Computed values

Formula, Space group, System, Functional, Result, experimental value
ordered Ta0.75Nb0.25, "Fm-3m, #225", -, PBE, density of states N(E) averaged over approximately E_F ± 0.4 eV 1.342 states/eV per atom; alloy formation energy referenced to the Im-3m phases of tantalum and niobium 0.624 meV per atom, -
NaLi3B4O8, P1, -, PBEsol, atomic volume 10 Å³ per atom, -
ordered Sb2Te2.5S0.5, -, isolated sheet, PBE0@PBE, IP 5.6 eV, -
WSeTe, "Pnnm, #58", "isolated sheet, thickness 1 layer", rev-vdW-DF2, directionally averaged hole effective mass (harmonic mean) 0.456 m_0, -
HfCaRb2Se4, "C2/m, #12", -, PBEsol, lowest zone-centre optic mode frequency (negative when imaginary) 52.49 1/cm, -
glaserite-type K3NaSe2O8, P-3m1, -, r2SCAN, formation energy -1.5 eV/atom, -
ordered W0.5Mo0.5S2, "C2/m, #12", "isolated sheet, 2-layer", HSE06@PBE, computed band gap E_g 1.8 eV, "W0.5Mo0.5S2 (alloy, P63/mmc): band gap = 2.2 eV (1 layer, 300 K, scanning tunnelling spectroscopy)"
PbSnTe2, R-3m, -, PBE, atomic volume 34 Å³ per atom, -